Calculated properties

Co₆PdSn₄ (P3m1, no. 156) by DFT-PBEsol -> net magnetic moment μ 0.54 μ_B/atom
MgPt4PdSb (P4/mmm), -0.75% biaxial strain in the (001) plane by DFT-PBEsol -> near-Fermi-level density of states (DOS, window half-width ≈ 0.2 eV) 0.370 states/eV per atom, energy relative to the unstrained structure 1.592 meV atom⁻¹, average in-plane stress (tensile positive) -1.741 GPa
InSr (R3̄m, no. 166), started as R-3m by DFT-r2SCAN -> mean atomic volume 36.5 Å³ per atom
Fe₁₃Ge₃ (Pm3̄m, no. 221), +0.75% biaxial strain in the (001) plane by DFT-r2SCAN -> near-Fermi-level density of states (DOS, window half-width ≈ 0.4 eV) 0.635 states/eV per atom, degree of spin polarisation around E_F -44.55 %, maximum local spin moment 2.885 Bohr magnetons
NiZn2Cu5 (Pmmm) by DFT-PBEsol -> enthalpy of formation -0.06 eV/atom
AgNi₄PdSn₈ (C2/m, no. 12), -1% biaxial strain in the (001) plane by HISS -> mean atomic volume 18.8 Å³ per atom
scheelite-type O₄VY, +2.4% biaxial strain in the (100) plane by DFT-HSE06 -> computed band gap 4.44 eV [experimental value: O4VY (I41/amd): optical gap = 3.78 eV (at an unstated temperature, by optical absorption, on a single crystal)]
GaIr₂Ti (I4/mmm, no. 139) by DFT-PBEsol -> enthalpy of formation -0.79 eV/atom
Cd₄MgSTe₄ (R3m, no. 160) by DFT-PBEsol -> direction-averaged hole mass m_h (harmonic mean) 0.193 m_e, Voigt–Reuss–Hill shear modulus 13.71 GPa, modulus of elasticity (Hill average) 37.14 GPa, elastic constant C11 64.21 GPa, elastic constant C12 32.33 GPa
AlFe₂GaMn₄ (Pmmm, no. 47) by DFT-r2SCAN (remark: doubtful: it includes the strain energy of another functional's geometry) -> enthalpy of formation -0.05 eV/atom
Ge₆Se₅Te (C2/m, no. 12), at 2 GPa by r²SCANh -> computed band gap 0.23 eV
MgO₂V (C2/m, no. 12) by DFT-HSE06 -> enthalpy of formation -2.70 eV/atom